First-principles data

Zn-site Mg in hexagonal zinc telluride [P63mc, hexagonal] (1 in 18) was studied in DFT (PBEsol), where its energy of substitution equals -0.74 eV. The (10-10) surface of Nb4V2C3 [P31m] (13.7 Å film) was studied in hybrid DFT (HSE06), where its work function Φ equals 3.32 eV. Au substituting for Ge (site 1 of 3) in IrGe4 [P3121] (1 in 24) was studied in vdW-DF3-opt2, where its DOS near EF (about ±0.4 eV) equals 0.301 states/eV per atom. Within hybrid DFT (HSE06), Ba substituting for Y in YPb2SbO6 [C2/m] (1 in 4) is found to have a calculated width of the largest electronic gap close to EF of 3.159 eV and a calculated HOMO-LUMO gap of 0.000 eV. Within DFT (r2SCAN), neutral interstitial Li in trigonal Ge2Si [P-3m1, trigonal] (24-atom cell) is found to have a calculated width of the largest electronic gap close to EF of 0.636 eV and a calculated HOMO-LUMO gap of 0.000 eV. Within EAM (force field), a (11-20) slab of rhombohedral NiPt2Co [R-3m, rhombohedral] (5.3 Å film) is found to have a surface formation energy of 2.63 J/m². Se-site P in monoclinic ordered Sn0.5Ge0.5Se0.5Te0.5 [Cm, monoclinic] (1 in 9) was studied in DFT (PBEsol), where its lattice parameter a equals 7.242 Å, its lattice constant b equals 4.151 Å, its lattice constant c equals 7.388 Å, its ⟨d⟩ from the doped site to its 6 NNs equals 2.756 Å and its lattice volume change on a per-atom basis equals -1.701 %. Within PET-OMAD-S (machine-learned potential), trigonal Al6AsN5 [P31m, trigonal] is found to have an incompressibility of 164 GPa. Within DFT (PBEsol), monoclinic Ag2CaBa2S4 [C2/m, monoclinic] (remark: without LO-TO splitting) is found to have a maximum zone-center phonon frequency (no LO-TO splitting) of 271 cm^-1. Within optPBE-vdW, orthorhombic ReW3Se8 [Imm2, orthorhombic] is found to have a DOS near EF (about ±0.4 eV) of 0.215 states/eV per atom. LiNbO3-type zinc tin trioxide [R3c, rhombohedral] was studied in DFT (LDA), where its harmonic average of the effective mass of holes over crystal directions equals 2.142 m_0. Within DFT (PBEsol), a (11-20) slab of rhombohedral InTi2N [R-3m, rhombohedral] (9.2 Å film) is found to have a DOS near EF (about ±0.2 eV) of 0.576 states/eV per atom. Within DFT (r2SCAN), triclinic ordered Al0.25Ga0.75P0.25As0.5Sb0.25 [P1, triclinic] is found to have a harmonic average of the effective mass of holes over crystal directions of 0.171 m_0 and an energy of mixing ΔE_mix (reference states: Ga4PAs2Sb and Al4PAs2Sb, both in space group I-4) of 2.834 meV atom⁻¹. A neutral vacant Te site in hexagonal ordered ScTe0.5Se0.5 [P-6m2, hexagonal] (36-atom cell, from the pure elements) was studied in DFT (PBEsol), where its ΔEf equals 3.75 eV. Co substituting for Ni in wolframite-type NiMoO4 [P2/c] (1 in 4) was studied in r2SCAN+rVV10 (remark: not the ground state), where its net magnetic moment of the simulation cell (spin only) equals 9 μ_B and its largest single-site spin moment (m_max) equals 2.583 μ_B. The (101) surface of BaYCo4P4 [P4/mmm] (3.5 Å film) was studied in hybrid DFT (HSE06) (remark: doubtful: it includes the strain energy of another functional's geometry), where its surface formation energy equals 0.99 J/m². A neutral vacant Rh site in tetragonal Hg2Rh [P4/mmm, tetragonal] (24-atom cell) was studied in DFT (PBEsol), where its DOS near EF (about ±0.4 eV) equals 0.418 states/eV per atom. Within BEEF-vdW, TaZn3 [P4/mmm] is found to have a DOS near EF (about ±0.4 eV) of 0.263 states/eV per atom. Within DFT (PBEsol), monoclinic erbium pyrosilicate [C2/m, monoclinic] is found to have a lattice parameter a of 6.834 Å, a lattice constant b of 8.888 Å, a lattice constant c of 4.737 Å, a calculated density of 5.924 g/cc, a mean NN distance of 1.743 Å and an interaxial angle β in the conventional cell of 101.6 deg. In experiments on it, a = 6.853, b = 8.945, c = 4.722 Å (C-type thortveitite, monoclinic, 4 K, neutron powder diffraction, on the paper's own axes) and the density is 5.78 g/cm³ (type C (monoclinic), powder, 293 K, pycnometer). Within mBEEF, a neutral Ir interstitial in La2Ir4AsP3 [P-4m2] (30-atom cell) is found to have a DOS near EF (about ±0.4 eV) of 0.399 states/eV per atom. rhombohedral Sc2PBi [R-3m, rhombohedral] was studied in PET-OMAD-S (machine-learned potential) (remark: without LO-TO splitting), where its maximum zone-center phonon frequency (no LO-TO splitting) equals 332 cm^-1. The (101) surface of TiFe3Al2 [P4/mmm] (10.9 Å film) was studied in DFT (r2SCAN) (remark: doubtful), where its work function Φ equals 3.95 eV. A (100) slab of orthorhombic uranium(V,VI) oxide [Cmmm, orthorhombic] (10.4 Å film) was studied in DFT (PBEsol) (remark: doubtful), where its work function Φ equals 4.70 eV. The (001) surface of Mg4Co [C2/c] (15.6 Å film) was studied in HISS, where its calculated energy gap equals 0.00 eV. Within DFT (LDA), Ge-site Sb in tetragonal Ni4La2GeP3 [P-4m2, tetragonal] (1 in 4) is found to have a DOS near EF (about ±0.4 eV) of 0.541 states/eV per atom. A (010) slab of monoclinic GaPd2Pt3 [C2/m, monoclinic] (8.4 Å film) was studied in DFT (r2SCAN), where its DOS near EF (about ±0.2 eV) equals 1.128 states/eV per atom. A (001)-oriented film of Au2Ba3Ge4 (about 9 Å thick (on the ordered crystal's own axes), with La for the outermost Ba) was studied in hybrid DFT (HSE06), where its work function Φ equals 3.87 eV. LaLuTa2N4O2 [Fmm2] was studied in MS1, where its strong optical absorption onset E_onset at 10 μm⁻¹ equals 1.973 eV, its reflectance (589 nm) equals 33.81 %, its RI at 589 nm equals 3.662, its imaginary refractive index (589 nm) equals 0.628, its RI at 193 nm equals 2.187 and its imaginary refractive index (193 nm) equals 1.327. A (100) slab of tetragonal Al4Ga4Mg5 [I4/m, tetragonal] (7.7 Å film) was studied in DFT (r2SCAN), where its mean NN distance equals 2.666 Å, its film thickness (nucleus to nucleus) equals 6.128 Å and its minimum nearest-neighbour distance equals 2.563 Å. Within DFT (r2SCAN), a (010) slab of orthorhombic TaCuRb2Se4 [Fddd, orthorhombic] (10.4 Å film) is found to have an ionization energy of 4.54 eV. A neutral vacant Te site (next to 3 Sb) in a sheet of ScSbSe2Te (30-atom cell) was studied in DFT (LDA) (remark: doubtful), where its ionization energy equals 5.13 eV. Within DFT (PBEsol), the (10-10) surface of Ir5Co [P-62m] (16.1 Å film) (remark: not the ground state) is found to have a DOS near EF (about ±0.2 eV) of 1.284 states/eV per atom, a spin polarisation near the Fermi level of -1.95 % and a largest single-site spin moment (m_max) of 1.523 μ_B.